Computed values

Crystal, Symmetry, System, measured, Method, Remark, Valence band maximum below the vacuum level [eV]
PbZnO2, P4mm, "sheet, 2 layers", -, LDA, doubtful, 4.42
Cu2WP2Cl2, -, "neutral phosphorus vacancy in a sheet, supercell size: 28 atoms", -, r2SCAN+rVV10, doubtful, 4.40
GeSiN2O, Cc, "(010) surface, 5.7 Å film", -, HSE06@PBE, -, 7.25
Bi3SbTe6, -, sheet, -, PBE, -, 5.28
zinc-blende ZnSe, F-43m, "(110) surface, 8.1 Å film", ionisation energy 6.82 eV ((110) face), PBE, -, 5.73
Hf2ZrSe3S3, -, two-dimensional (2D) nanosheet, -, PW91, -, 6.02
YIn2GaN4, Cm, "(010) surface, 3.6 Å film", -, PBE, -, 4.19
stishovite (SiO2), -, "(100) surface plane, slab thickness = 10.5 Å", SiO2 (amorphous): ionisation energy 9.4 eV, vdW-DF-cx, -, 8.75
trigonal Pt2S2SeTe, "P3m1, trigonal", "two-dimensional (2D) nanosheet, 1 monolayer", -, PBE, doubtful, 5.85
monoclinic Cu2SnS3, -, "(010) surface plane, slab thickness = 11.4 Å", "Cu2SnS3 (Cc): ionisation energy 5.18 eV (powder, photoemission yield spectroscopy)", LDA, -, 5.09
corundum-type In2O3, -, "(0001) surface plane, slab thickness = 9.7 Å", In2O3 (Ia-3): ionisation energy 8.15 eV, r²SCAN, -, 6.81
monoclinic BiSb3Te6, "Cm, monoclinic", "two-dimensional (2D) nanosheet, 1 monolayer", -, PBE+D3, -, 5.02
CsGaS2-mC16, "C2/c, monoclinic", "(001) surface plane, slab thickness = 11.0 Å", -, PBEsol, -, 4.97
tetragonal ordered Hf0.5Zr0.5O2, "I41/a, tetragonal", "(110) surface plane, slab thickness = 3.6 Å", -, RPBE, -, 5.85
chalcopyrite MgSnAs2, I-42d, "(110) surface, 8.7 Å film", -, LDA, -, 5.31
trigonal AlBN2, "P3m1, trigonal", "(11-20) surface plane, slab thickness = 5.7 Å", -, PBE, -, 5.14
ordered In0.5Ga0.5Sb, -, "film with its surfaces parallel to the (11-20) planes, ~9 Å thick", -, HSE06@PBE, -, 5.00
NaSbSeTe, R3m, "(11-20) surface, 6.3 Å film", -, SCAN, -, 4.71
PbSb2Te4, R-3m, "sheet, 2 layers", -, rev-vdW-DF2, -, 4.96
KC, Immm, "(100) surface, 7.0 Å film", -, PBE+D3(BJ), -, 3.83
CsICl2, R-3m, "(11-20) surface, 12.0 Å film", -, PBEsol, -, 5.72
InGa5As6, Cm, "(010) surface, 18.2 Å film", -, PBE0@PBE, -, 5.58
tetragonal BiCuSeO, "P4/nmm, tetragonal", "(100) surface plane, slab thickness = 3.9 Å", -, HSE06, -, 4.34
trigonal H2CdO2, "P-3m1, trigonal", "two-dimensional (2D) nanosheet, 1 monolayer", -, r²SCAN, -, 4.66